Calculated properties

Calculations on Be3MgSeTe3 [R3m, rhombohedral] (-2.4% uniaxial strain along [0001]) with r²SCAN+rVV10+SOC yield a volume of 23 Å³/atom.
With PET-OMat-S (machine-learned potential), we obtain for Sn2CGe [P6_3mc, hexagonal] a volume of 23 Å³/atom.
Calculations on Co9NiIr2 [P-62m, hexagonal] with PBEsol yield a volume of 11 Å³/atom.
Calculations on NbAs [I4_1md, tetragonal] with r2SCAN yield a volume of 18 Å³/atom. In the lab, it shows a volume of 17.39 Å³/atom (diffraction).